At the PBEsol level, B3AlN2P2 (P3m1) shows a density ρ of 3.120 g/cm^3, an average nearest-neighbour interatomic distance of 1.791 Å, a lattice parameter a of 3.030 Å, a cell parameter along the c axis of 9.997 Å and a B-site bond distance averaged over the first neighbor shell of 1.828 Å.

At the r²SCAN+D3(BJ) level, monoclinic Mo1 S4 Sn1 (Cm, monoclinic) shows a density ρ of 4.645 g/cm^3, an average nearest-neighbour interatomic distance of 2.445 Å, a lattice parameter a of 11.90 Å, a cell length b of 3.372 Å, a cell parameter along the c axis of 6.184 Å and a cell angle beta (conventional cell) of 99.07 deg.

According to r²SCAN+D3(BJ), triclinic Se7 Ta2 Te1 W2 (P1, triclinic) has a density ρ of 8.890 g/cm^3.

At the PBEsol level, tetragonal Cu1 Li1 O1 (I4/mmm, tetragonal) shows a density ρ of 4.292 g/cm^3, an average nearest-neighbour interatomic distance of 1.869 Å, a lattice parameter a of 8.353 Å, a cell parameter along the c axis of 3.836 Å and a shortest Cu–X distance (X any atom) of 1.831 Å. When it is measured, a = 8.514, c = 3.809 Å (diffraction).

According to PBE, monoclinic Al1 Ga2 N4 Y1 (Pm, monoclinic) has a density ρ of 4.975 g/cm^3, an average nearest-neighbour interatomic distance of 1.959 Å, a lattice parameter a of 5.839 Å, a cell length b of 3.337 Å, a cell parameter along the c axis of 10.67 Å and a cell angle beta (conventional cell) of 90.64 deg.

At the PBE level, hexagonal Ni3 Pt1 (P6̄m2, hexagonal) shows a density ρ of 12.37 g/cm^3, an average nearest-neighbour interatomic distance of 2.509 Å, a lattice parameter a of 2.642 Å, a cell parameter along the c axis of 8.248 Å and an average nearest-neighbor distance at the 12-coordinate Pt site of 2.654 Å.

At the PBE level, orthorhombic Na1 O1 (Immm, orthorhombic) shows a density ρ of 2.350 g/cm^3, an average nearest-neighbour interatomic distance of 1.962 Å, a lattice parameter a of 3.635 Å, a cell length b of 4.919 Å, a cell parameter along the c axis of 6.163 Å and an average nearest-neighbor distance at the 6-coordinate Na site of 2.408 Å. In experiments on Na1 O1 (P-62m), the density is 2.55 g/cm³ (293 K).

According to PBE, rhombohedral As1 Cs1 F6 (R3̄, rhombohedral) has a density ρ of 3.537 g/cm^3, an average nearest-neighbour interatomic distance of 1.959 Å, a lattice parameter a of 8.024 Å, a cell parameter along the c axis of 8.130 Å and an average nearest-neighbor distance at the 12-coordinate Cs site of 3.288 Å. Experiment gives it a = 7.723 Å (single crystal, single-crystal X-ray diffraction).

At the PBE level, GaAlNSb (P3m1) shows a density ρ of 5.084 g/cm^3, an average nearest-neighbour interatomic distance of 2.123 Å, a lattice parameter a of 3.176 Å, a cell parameter along the c axis of 8.694 Å and an average nearest-neighbor distance at the 4-coordinate Sb site of 3.064 Å.

According to PBEsol, tetragonal La1 O8 Ta1 Ti2 (I4̄m2, tetragonal) has a density ρ of 5.783 g/cm^3, an average nearest-neighbour interatomic distance of 1.881 Å, a lattice parameter a of 7.025 Å, a cell parameter along the c axis of 6.326 Å and an average nearest-neighbor distance at the 4-coordinate Ti site of 1.815 Å.

According to rev-vdW-DF2, Zr4Pb4C5Ge3 (P3m1) has a density ρ of 7.194 g/cm^3, an average nearest-neighbour interatomic distance of 2.381 Å, a lattice parameter a of 3.781 Å, a cell parameter along the c axis of 27.43 Å and an average nearest-neighbor distance at the 4-coordinate Zr site of 2.422 Å.

At the r2SCAN level, hexagonal Li2 Mg1 Pb1 (P6₃/mmc, hexagonal) shows a density ρ of 4.556 g/cm^3, an average nearest-neighbour interatomic distance of 2.851 Å, a lattice parameter a of 4.869 Å, a cell parameter along the c axis of 8.714 Å and an average nearest-neighbor distance at the 11-coordinate Li site of 3.118 Å.

According to PBEsol, tetragonal Al1 Bi1 La1 O6 Sc1 (P4₂/m, tetragonal) has a density ρ of 7.265 g/cm^3, an average nearest-neighbour interatomic distance of 2.025 Å, a lattice parameter a of 5.478 Å and a cell parameter along the c axis of 7.857 Å.

At the PBE level, Sc3InYN5 (R3m) shows a density ρ of 5.444 g/cm^3, an average nearest-neighbour interatomic distance of 2.298 Å, a lattice parameter a of 3.289 Å, a cell parameter along the c axis of 39.92 Å and an average nearest-neighbor distance at the 6-coordinate Y site of 2.388 Å.

According to PBEsol, cubic Ir1 Ni1 Si1 (F4̄3m, cubic) has a density ρ of 11.20 g/cm^3, an average nearest-neighbour interatomic distance of 2.377 Å, a lattice parameter a of 5.489 Å and an average nearest-neighbor distance at the 4-coordinate Ir site of 2.377 Å.

According to PBEsol, layered hexagonal AlN has a density ρ of 3.483 g/cm^3, an average nearest-neighbour interatomic distance of 1.906 Å, a lattice parameter a of 3.302 Å, a cell parameter along the c axis of 4.140 Å and a shortest Al–X distance (X any atom) of 1.906 Å. When AlN (wurtzite, P63mc) is measured, the density is 3.27 g/cm³ (ceramic).

At the PBE+D3(BJ) level, trigonal S1 Se1 Si1 (P3m1, trigonal) shows a density ρ of 3.985 g/cm^3, an average nearest-neighbour interatomic distance of 2.375 Å, a lattice parameter a of 3.376 Å, a cell parameter along the c axis of 5.875 Å and an average nearest-neighbor distance at the 6-coordinate Si site of 2.389 Å. Experiment gives S1 Se1 Si1 (phase not stated) a density of 2.67 g/cm³ (orthorhombic, shock-synthesised, X-ray density).

According to PBE, trigonal C1 Si3 (P3m1, trigonal) has a density ρ of 2.681 g/cm^3, an average nearest-neighbour interatomic distance of 2.037 Å, a lattice parameter a of 3.411 Å, a cell parameter along the c axis of 5.919 Å and an average nearest-neighbor distance at the 4-coordinate C site of 2.014 Å.

At the r2SCAN level, Hf2SiGeTe8 (Pmmm) shows a density ρ of 6.524 g/cm^3, an average nearest-neighbour interatomic distance of 2.797 Å, a lattice parameter a of 4.105 Å, a cell length b of 9.549 Å, a cell parameter along the c axis of 9.600 Å and an average nearest-neighbor distance at the 6-coordinate Hf site of 2.832 Å.

At the PBEsol level, trigonal C1 Ga1 Ge1 Ta1 (P3m1, trigonal) shows a density ρ of 8.809 g/cm^3, an average nearest-neighbour interatomic distance of 2.166 Å, a lattice parameter a of 3.148 Å and a Ta-site bond distance averaged over the first neighbor shell of 2.554 Å.

According to PBE+D3(BJ), trigonal B5 Sb8 Sc3 (P3m1, trigonal) has a density ρ of 6.116 g/cm^3, an average nearest-neighbour interatomic distance of 2.389 Å, a lattice parameter a of 3.622 Å, a cell parameter along the c axis of 27.79 Å and a Sc-site bond distance averaged over the first neighbor shell of 2.846 Å.

According to PBE+D3(BJ), trigonal C1 Ge1 O1 Sr1 (P3m1, trigonal) has a density ρ of 4.841 g/cm^3, an average nearest-neighbour interatomic distance of 2.050 Å, a lattice parameter a of 3.480 Å, a cell parameter along the c axis of 6.156 Å and an average nearest-neighbor distance at the 3-coordinate Sr site of 2.272 Å.

At the PBE level, CuAu-I-type NiMn shows a density ρ of 7.584 g/cm^3, an average nearest-neighbour interatomic distance of 2.529 Å, a lattice parameter a of 2.876 Å, a cell parameter along the c axis of 3.007 Å and an average nearest-neighbor distance at the 12-coordinate Mn site of 2.645 Å. When NiMn (P4/mmm) is measured, a = 2.6, c = 3.55 Å (L1_0, small primitive tetragonal cell).

At the PBEsol level, hexagonal Bi1 Sb1 (P6₃mc, hexagonal) shows a density ρ of 6.857 g/cm^3, an average nearest-neighbour interatomic distance of 2.955 Å, a lattice parameter a of 5.286 Å, a cell parameter along the c axis of 6.620 Å and a shortest Bi–X distance (X any atom) of 2.955 Å. Measurements on Bi1 Sb1 (R-3m) find a density of 8.392 g/cm³ (284.15 K, specific gravity of Bi-Sb alloy).